## VSn (P213)
PBEsol results
N(E) within ~0.2 eV of E_F: 0.705 states/eV per atom
Hill-averaged shear modulus G_H: 38.49 GPa
polycrystalline Young's modulus (Hill): 105.5 GPa
elastic tensor component C11: 214.9 GPa
elastic tensor component C12: 95.72 GPa
elastic tensor component C44: 28.53 GPa

## Au2PdSn4 (R-3m)
HSE03+SOC results
N(E) within ~0.2 eV of E_F: 0.391 states/eV per atom

## γ′-Ni3Al (Pm-3m), +1% biaxial strain in the (001) plane
r²SCAN results
N(E) within ~0.2 eV of E_F: 0.591 states/eV per atom
avg. Fermi velocity v_F: 3.094 10⁵ m/s
degree of spin polarisation around E_F: -64.68 %
maximum atom-resolved spin moment: 0.340 μ_B
strain energy: 1.378 meV per atom
⟨σ_∥⟩ (tension positive): 2.156 GPa
measured: unstrained Ni3Al (cubic Cu3Au type (L1_2), Pm-3m): ordered moment 0.075 μB (for Ni, magnetisation)

## SrMnP (P4/nmm), at 4.5 GPa
HSE06 results
remark: doubtful: the cell isn't fully relaxed
N(E) within ~0.2 eV of E_F: 0.391 states/eV per atom
degree of spin polarisation around E_F: -38.43 %
maximum atom-resolved spin moment: 3.732 μ_B

## UAsTe (P4/nmm), +4.5% biaxial strain in the (001) plane, other dimensions held
AM05+SOC results
N(E) within ~0.2 eV of E_F: 1.971 states/eV per atom
maximum atom-resolved spin moment: 1.747 μ_B
largest magnitude of the atomic orbital moment μ_L: 3.141 μ_B
measured: unstrained UAsTe (UGeTe type, I4/mmm): ordered moment 1.6 μB (for U)

## BaCdZn2 (R3m)
HISS results
N(E) within ~0.2 eV of E_F: 0.551 states/eV per atom
avg. Fermi velocity v_F: 5.063 10⁵ m/s

## gamma''-NbNi3, -2% uniaxial strain along [001]
PBEsol results
N(E) within ~0.2 eV of E_F: 0.423 states/eV per atom
avg. Fermi velocity v_F: 4.026 10⁵ m/s
strain energy: 3.376 meV per atom
uniaxial stress σ (positive in tension): -4.263 GPa

## VZrS2Se2 (P-3m1), at 1 GPa
revTPSS results
remark: doubtful: the average over energy may be far from the value at the Fermi level itself, and can even change the other way
N(E) within ~0.2 eV of E_F: 0.334 states/eV per atom
degree of spin polarisation around E_F: 61.40 %